First-principles data

Within HSE06@PBE, MgZnO2 (space group P3m1) is found to have a calculated Eg (direct) of 3.584 eV. Experimentally, MgZnO2 (alloy, P63mc) has a band gap of 4.5 eV (film).
TiCaO3 (space group Pm-3m, #221) (on the lattice of CaSnO3) was studied in PBE0, where its calculated Eg (direct) equals 4.308 eV. In the lab, unstrained TiCaO3 (orthorhombic perovskite, Pnma) shows a smallest direct gap of 3.5 eV (Gamma-Gamma, approximate).
Within PBE+D4, a sheet of Sb2S3 (+1.6% uniaxial strain along a shortest lattice vector, other dimensions held) is found to have a calculated Eg (direct) of 1.007 eV.
Cu3PS4 (space group Pmn21) (+2.25% shear strain between [100] and [001]) was studied in PBE0, where its calculated Eg (direct) equals 3.054 eV.